Calculations on Zn2AsI (P-6m2) (at 0.5 GPa) with PET-OMat-S (machine-learned potential) yield a V/N of 23.0 Å^3/atom.

With GGA-PBE, we obtain for GaAlSb2 (P3m1) a second-order elastic constant C44 of 22.97 GPa, a ν_VRH of 0.250, an empirically estimated Vickers hardness of 4.246 GPa, a longitudinal sound speed in the polycrystalline material of 4.243 km s⁻¹, a polycrystalline shear wave velocity of 2.449 km s⁻¹ and a Debye temperature from elastic wave velocities of 260.1 K. Experimentally, Al0.5Ga0.5Sb (alloy, F-43m) has a Knoop hardness of 335 kgf/mm² (polycrystal).

With PET-OMAD-S+D3(BJ) (machine-learned potential), we obtain for Ga₂AlPAs₂ (I4̄m2, tetragonal) (-0.75% uniaxial strain along [100]) an E(ε) − E(0) of 0.386 meV atom⁻¹ and a uniaxial stress (tension positive) of -0.787 GPa.

Calculations on zinc-blende GaAs (F-43m) (-1% uniaxial strain along [001]) with GFN1-xTB (tight binding) (remark: without LO-TO splitting) yield a highest Γ-point phonon frequency of 215 cm^-1. In the lab, unstrained GaAs (F-43m) shows a highest zone-centre phonon of 267.5 cm⁻¹ (zone-centre TO phonon).

With LDA, we obtain for NaAu₂Ni₂P₄ (P3̄m1, trigonal) an enthalpy of formation of -0.10 eV atom⁻¹.

With rSCAN, we obtain for NbMo₃S₃Se₂Te₃ (Pm, monoclinic) a calculated VBM–CBM gap of 0.00 eV.

Calculations on MgPbZn3S5 (R3m) with PET-MAD-S 1.6 (machine-learned potential) yield an enthalpy of formation of -1.00 eV atom⁻¹.

With GGA-PBEsol, we obtain for La₃Tl (Pm3̄m, cubic) (+1.2% biaxial strain in the (001) plane) a DOS near E_F (about ±0.2 eV) of 1.333 states/eV per atom, a Fermi-surface average of v_F of 2.866 10⁵ m/s, an E(ε) − E(0) of 1.249 meV atom⁻¹ and a direction-averaged in-plane stress σ_ip (positive for tension) of 0.625 GPa.

Calculations on CoNiAl (I4mm) with GGA-PBE yield a unit-cell parameter a of 2.839 Å, a c-axis length of 8.650 Å, a theoretical density of 6.887 g/cm³, a mean nearest-neighbor separation of 2.463 Å, a minimum distance from Al to its nearest neighbors of 2.461 Å and a longest Al bond length in the first coordination shell of 2.468 Å.

With GGA-PBE, we obtain for Co2Au2In3Al3 (Pm) (+2.4% biaxial strain in the (001) plane) a DOS near E_F (about ±0.2 eV) of 0.333 states/eV per atom, an E(ε) − E(0) of 9.170 meV atom⁻¹ and a direction-averaged in-plane stress σ_ip (positive for tension) of 3.474 GPa.

With MACE-MPA-0 (machine-learned potential), we obtain for TiSi₂O₆ (C2, monoclinic) a V/N of 15.2 Å^3/atom.

Calculations on beta-indium(III) sulfide (-1% biaxial strain in the (001) plane) with MACE-MPA-0+D3(BJ) (machine-learned potential) yield an E(ε) − E(0) of 0.770 meV atom⁻¹ and a direction-averaged in-plane stress σ_ip (positive for tension) of -0.524 GPa.